Computed values

formula  space group  system  functional  remark  result  measured
rhombohedral AlB4NSb4  R3m, rhombohedral  at p = 5 GPa  SG4  doubtful: it relaxed to a cell whose proportions differ from the given one's by over 8%  volume 16.2 A^3/atom  -
rhombohedral PdNi5Te6Se2  R3m, rhombohedral  at p = 0.5 GPa  PBEsol+DMFT  -  max. long-lived d moment (PM state) 0.125 μB; largest instantaneous d-electron local moment 1.038 μB; effective mass enhancement 1.236  -
trigonal Cd3ZnS3Te  P3m1, trigonal  -  SevenNet-0+D3(BJ) (machine-learned potential)  without LO-TO splitting  top zone-centre optical mode 304 1/cm  -
hexagonal RbGdS2  P63/mmc, hexagonal  -  DFT (PBEsol)  -  mass density 4.723 g/cm³; avg. NN distance r_NN 2.898 Å; a 4.060 Å; c lattice constant 15.12 Å; average Gd-site bond length (6 nearest neighbors) 2.767 Å  -
Hf4MoGa  P4/mcc  -  MACE-MPA-0 (machine-learned potential)  -  arithmetic mean of the Voigt and Reuss shear moduli 36.83 GPa; isotropic Young's modulus in the Voigt–Reuss–Hill (VRH) scheme 101.4 GPa; elastic constant C11 164.4 GPa; elastic constant C12 122.2 GPa; elastic constant C13 119.0 GPa; elastic constant C33 182.8 GPa  -
cubic NbCoSi  F-43m, cubic  keeping the MoCoSi lattice  DFT (PBEsol)  -  avg. NN distance r_NN 2.377 Å; average Nb-site bond length (4 nearest neighbors) 2.377 Å  -
hexagonal beryllium nitride (Be3N2)  P63/mmc, hexagonal  +3% equibiaxial strain in (0001)  HSE06+BSE  -  E_b^exc of the direct-exciton ground state 0.324 eV; lowest optically allowed excitonic transition energy 5.542 eV; n_BSE(589 nm) 2.239  -
Cr5Ir  P4/mmm  -3% biaxial strain in the (100) plane  PET-OMat-S (machine-learned potential)  -  strain energy 29.03 meV per atom; average in-plane stress (σ_xx + σ_yy)/2 (tensile > 0) -12.93 GPa  -
1T-hafnium disulfide  -  +2% strain applied along the [0001] axis  r²SCAN+D3(BJ)  -  conduction-band effective mass 0.61 m_e  -
Cu2HgZrS2Te2  C2  -0.75% uniaxial strain along [001]  HSE06 hybrid DFT  -  volume 25.7 A^3/atom  -
rhombohedral In2Al3P5  R3m, rhombohedral  +2% equibiaxial strain in (0001)  PET-MAD-S 1.6 (machine-learned potential)  -  volume 23.2 A^3/atom  -
tetragonal copper(II) fluoride (CuF2)  I4/mmm, tetragonal  -  TM  not the ground state  DOS near E_F (about ±0.4 eV) 1.169 states/eV per atom; maximum site-projected spin moment 0.697 μB  CuF2 (monoclinic distorted rutile, P21/c): ordered moment = 0.75 μB (for Cu, neutron powder diffraction)